{"formula": "BrSW", "sg": "F-43m", "case": "(001)-oriented surface, 15.1 Å film", "xc": "PW91", "valence band maximum below the vacuum level [eV]": 4.67}
{"formula": "AlBNP", "sg": "Cm", "case": "(010)-oriented surface, 7.7 Å film", "xc": "PBE", "valence band maximum below the vacuum level [eV]": 4.49}
{"formula": "beta-GaS", "sg": "P63/mmc", "case": "sheet, 1 layer", "lab value": "GaS (P63/mmc): ionisation energy = 6.5 eV (ultraviolet photoemission in ultrahigh vacuum)", "xc": "revPBE+D3", "valence band maximum below the vacuum level [eV]": 6.04}
{"formula": "AsGa3PSb", "sg": "Cm", "case": "(010)-oriented surface, 6.2 Å film", "xc": "PBEsol", "valence band maximum below the vacuum level [eV]": 4.95}
{"formula": "MgZnO2", "sg": "Cm", "case": "(010) surface, 6.6 Å film", "xc": "HSE06@PBE", "valence band maximum below the vacuum level [eV]": 7.20}
{"formula": "ordered Sn0.25Si0.75", "sg": "Pmn2_1", "case": "(100)-oriented surface, 8.1 Å film, hydrogen-capped", "xc": "WC", "valence band maximum below the vacuum level [eV]": 4.65}
{"formula": "InGaAl2N4", "sg": "I-4", "case": "(100) surface, 6.9 Å film", "xc": "HSE06@PBE", "valence band maximum below the vacuum level [eV]": 5.50}
{"formula": "F3Y", "sg": "P-3m1", "case": "(10-10)-oriented surface, 17.0 Å film", "xc": "PBE", "valence band maximum below the vacuum level [eV]": 8.73}
{"formula": "orthorhombic GeS", "case": "2D sheet, 2 layers", "lab value": "GeS (orthorhombic layered, Pnma): ionisation energy = 5.74 eV (XPS)", "xc": "r2SCAN", "valence band maximum below the vacuum level [eV]": 5.14}
{"formula": "AgKTe", "sg": "P4/nmm", "case": "(100)-oriented surface, 14.2 Å film", "xc": "PBEsol", "valence band maximum below the vacuum level [eV]": 3.55}
{"formula": "marcasite-type OsP2", "case": "(010)-oriented surface, 11.8 Å film", "xc": "LAK", "valence band maximum below the vacuum level [eV]": 5.62}
{"formula": "Ag2Se", "sg": "Cmcm", "case": "(100) surface, 4.6 Å film", "xc": "PBEsol", "valence band maximum below the vacuum level [eV]": 5.53}
{"formula": "HfSSe", "sg": "P2_1/m", "case": "2D sheet, 2 layers", "xc": "r²SCAN+D3(BJ)", "valence band maximum below the vacuum level [eV]": 6.16}
{"formula": "CsRbClI", "sg": "R3m", "case": "(11-20) surface, 10.2 Å film", "xc": "vdW-DF-cx", "valence band maximum below the vacuum level [eV]": 4.91}
{"formula": "anatase-type ZrO2", "sg": "I41/amd", "case": "(110) surface, 7.0 Å film", "xc": "LDA", "valence band maximum below the vacuum level [eV]": 6.13}
{"formula": "corundum-type In2O3", "sg": "R-3c", "case": "(0001)-oriented surface, 9.8 Å film", "lab value": "In2O3 (Ia-3): ionisation energy = 8.15 eV", "xc": "PBE", "valence band maximum below the vacuum level [eV]": 6.44}